First-principles data

Formula, Symmetry, Case, Theory, Result, expt.
W6PtAl, Pm-3, +1% biaxial strain in the (001) plane, PBE, ρ 17.12 g/cm3; average nearest-neighbor distance ⟨dNN⟩ 2.567 Å; shortest W nearest-neighbour distance 2.465 Å; maximum first-shell W–neighbour separation r_max 3.099 Å; strain along the (001) plane normal -0.479 %, -
NaBiO2, C2/c, -, PBE, "ρ 6.789 g/cm3; average nearest-neighbor distance ⟨dNN⟩ 2.213 Å; a 7.370 Å; unit-cell parameter b 7.336 Å; cell parameter along the c axis 5.979 Å; ∠(a, c) of the conventional cell 127.0 deg", "a = 7.392, b = 7.255, c = 5.882 Å (diffraction, on the paper's own axes)"